Simulation summary

Formula & Space group & Case & Theory & Result & experiment \\
\hline
PbSi4C & Imm2, No. 44 & ε_[010] = -3.6%, uniaxial & optB88-vdW & density of states within about 0.2 eV of the Fermi energy 0.278 states/eV per atom; strain energy E_s 11.11 meV atom⁻¹; tension-positive uniaxial stress -4.965 GPa & - \\
CuPdHf & I4mm, No. 107 & - & HSE06 & density of states within about 0.2 eV of the Fermi energy 0.300 states/eV per atom; mean carrier speed at the Fermi energy 6.257 10⁵ m/s & - \\
ZnZr & Pnma, No. 62 & - & LDA (VWN) & density of states within about 0.2 eV of the Fermi energy 0.667 states/eV per atom & - \\
MoW2TaN4 & Amm2, No. 38 & - & HSE12s & density of states within about 0.2 eV of the Fermi energy 0.304 states/eV per atom & - \\
Zr4AsO2S & P-6m2 & - & HSE06 & density of states within about 0.2 eV of the Fermi energy 0.551 states/eV per atom & - \\
L12 Fe3Ge & - & biaxially strained by -0.8% in the (001) plane & BLYP & density of states within about 0.2 eV of the Fermi energy 0.837 states/eV per atom; mean carrier speed at the Fermi energy 2.462 10⁵ m/s; electron spin polarization in an energy window around E_F -46.41 %; largest local magnetic moment (spin contribution) 2.211 μ_B; strain energy E_s 0.783 meV atom⁻¹; average in-plane stress (σ_xx + σ_yy)/2 (tensile > 0) -1.259 GPa & unstrained Fe3Ge (Pm-3m): ordered moment = 2.2 μB (for Fe, magnetization and Mossbauer spectroscopy) \\
ScNi5Al4 & P4/mmm & - & r²SCAN & density of states within about 0.2 eV of the Fermi energy 0.492 states/eV per atom & - \\
CuMoV2 & P4/mmm, No. 123 & - & HSE12s & density of states within about 0.2 eV of the Fermi energy 0.553 states/eV per atom; mean carrier speed at the Fermi energy 3.923 10⁵ m/s & - \\